First-principles data

crystal; space group; case; theory; remark; result; experimental value
monoclinic In5AlN4P2; No. 8; -; MACE-MPA-0+D3(BJ) (machine-learned potential); -; "G_H 34.33 GPa; VRH-averaged elastic modulus E 92.58 GPa; ν_H 0.348; empirically estimated Vickers hardness 5.184 GPa; aggregate compressional wave velocity V_P 5.053 km s⁻¹; speed of sound (shear waves, polycrystal) 2.437 km s⁻¹"; -
HfZrSiGe; Pm; -; PET-MAD-S 1.6 (machine-learned potential); -; V/N 17.9 A^3/atom; -
rocksalt PbTe; No. 225; +2% uniaxial strain along [001]; optB88-vdW; -; theoretical smallest direct gap 0.892 eV; unstrained PbTe (rocksalt, Fm-3m): smallest direct gap = 0.32 eV (300 K)
rhombohedral Ba2Gd3Al9; No. 160; -; PBE+U; -; "lattice parameter a 5.710 angstrom; c-axis lattice parameter 35.49 angstrom"; -
cubic EuTiO3; -; +1.5% biaxial strain in the (001) plane, other dimensions held; PBEsol; doubtful; "DOS near E_F (about ±0.2 eV) 0.780 states/eV per atom; spin polarization ratio near the Fermi energy 74.03 %"; -
trigonal HfZrTi2W8; No. 156; +1.2% biaxial strain in the (0001) plane; LDA; -; DOS near E_F (about ±0.4 eV) 0.602 states/eV per atom; -
ferberite (FeWO4); -; -1% uniaxial strain along [001]; PBEsol; -; V/N 10.8 A^3/atom; unstrained FeWO4 (P2/c): volume = 11.13 Å³/atom (diffraction)
2H-YCuO2; P63/mmc; at 6 GPa; PBE; -; static ε_r 10.4; -
rhombohedral Ta3WC4; No. 166; at 20 GPa; PBE+rVV10L; -; DOS near E_F (about ±0.2 eV) 0.318 states/eV per atom; -
monoclinic Ti3NiSi4; No. 6; +0.5% uniaxial strain along [010]; PBEsol; -; DOS near E_F (about ±0.2 eV) 0.475 states/eV per atom; -
L10 NiZn; P4/mmm; -2.4% biaxial strain in the (001) plane; PBE; -; "lattice parameter a 2.651 angstrom; c-axis lattice parameter 3.399 angstrom; ρ_calc 8.624 g/cm³; mean nearest-neighbour distance 2.530 angstrom; smallest first-neighbour distance of zinc 2.530 angstrom; maximum first-shell bond length around zinc 2.651 angstrom"; unstrained NiZn (tetragonal, P4/mmm): a = 2.751, c = 3.211 Å
B1 ZrN; -; +3% biaxial strain in the (001) plane; SCAN; -; "DOS near E_F (about ±0.2 eV) 0.333 states/eV per atom; average v_F 10.05 10⁵ m/s; energy difference ΔE with respect to the unstrained lattice 38.60 meV/atom; mean biaxial stress (tension positive) 15.47 GPa"; -
AgCuAl2; P-6m2; -; PET-OMat-S (machine-learned potential); -; V/N 15.2 A^3/atom; -
tetragonal MnS; No. 119; +1% biaxial strain in the (001) plane; HSE06; -; maximum local spin moment 4.382 μ_B; unstrained MnS (Fm-3m): ordered moment = 4.54 μB (powder, for Mn, 4.2 K, neutron diffraction)
monoclinic ordered Cd0.5Zn0.5O; No. 8; +3.38% shear strain between [010] and [100]; r2SCAN; -; "mean nearest-neighbour distance 2.042 angstrom; smallest first-neighbour distance of cadmium 2.159 angstrom; maximum first-shell bond length around cadmium 2.236 angstrom"; -
cubic MgLi2Sn; No. 225; -; PBE; -; theoretical energy gap 0.00 eV; -
Bi2As2SeTe5; -; two-dimensional structure, on the lattice of Bi2Sb2SeTe5; HSE06; -; theoretical energy gap 0.86 eV; -
face-centered cubic Pd; -; at 7.5 GPa; AM05; -; "DOS near E_F (about ±0.2 eV) 2.025 states/eV per atom; average v_F 3.107 10⁵ m/s; unscreened plasma energy averaged over polarisation directions 7.725 eV; ⟨ρλ⟩ (orientational average) 4.000 10⁻¹⁶ Ω m²"; Pd (Fm-3m) at ambient pressure: plasma energy = 6.5 eV (crystalline, Drude range up to 0.16 eV, damping 0.16 eV, optical)
rocksalt LiBr; No. 225; -; GLLB-SC; -; theoretical energy gap 8.42 eV; band gap = 7.9 eV
monoclinic Al2B2N3Sb; No. 8; -; PET-OMat-S (machine-learned potential); -; formation energy -0.50 eV/atom; -
L12 Fe3Ni; -; -; PBEsol; doubtful; "maximum local spin moment 2.296 μ_B; ν_H 0.169"; -
trigonal Ga2CS; No. 156; on the lattice of Al2CS; LDA; without LO-TO splitting; highest phonon wavenumber at q = 0 (without LO–TO splitting) 654 cm^-1; -
tetragonal Sr2MgWO6; -; +1% biaxial strain in the (001) plane; HSE06@PBE; -; theoretical smallest direct gap 4.788 eV; unstrained Sr2MgWO6 (I4/m): optical gap = 3.6 eV (at room temperature, from the onset of optical absorption)
tetragonal AlTaC2; No. 123; -; r2SCAN+rVV10; -; formation energy -0.25 eV/atom; -
rhombohedral SrSbFeMnO6; No. 146; -; PET-OMat-S (machine-learned potential); -; elastic stiffness c44 64.50 GPa; -
Pt2Ge; P63/mmc; -; SCAN; -; DOS near E_F (about ±0.2 eV) 0.438 states/eV per atom; -
orthorhombic KLaTi2O6; No. 38; -; PBE; -; formation energy -3.07 eV/atom; -
cubic KNbO3; -; +2.25% biaxial strain in the (001) plane, other dimensions held; PET-OMAD-S (machine-learned potential); -; lowest zone-centre optic mode frequency (negative when imaginary) -280.6 cm^-1; -
tetragonal Si2GeC; No. 115; -; PBE; -; "DOS near E_F (about ±0.2 eV) 0.195 states/eV per atom; average v_F 4.804 10⁵ m/s"; -
cubic ThFe2; No. 227; at 9 GPa; r2SCAN; -; net magnetization 1.17 μB per atom; -
monoclinic Au3In2Ag; No. 12; -; PBEsol; -; V/N 19.0 A^3/atom; -
monoclinic Ga5P2As2Sb; No. 8; -4.5% biaxial strain in the (001) plane; MACE-MPA-0 (machine-learned potential); -; V/N 22.4 A^3/atom; -